MgHOF (space group #62), point defect Se_{O}, on 1 of 8 sublattice sites / HSE06 / calculated largest gap near EF: 4.526 eV / calculated energy of the lowest unoccupied state relative to the highest occupied state: 4.526 eV
orthorhombic tin selenide (space group #62), point defect Cl_{Se}, Cl doping level: 12.5% / LDA / calculated largest gap near EF: 0.237 eV / calculated energy of the lowest unoccupied state relative to the highest occupied state: 0.000 eV; vs measured: undoped SnSe (Pnma): band gap 0.88 eV (polycrystal, 95% dense, UV-Vis-NIR reflectance)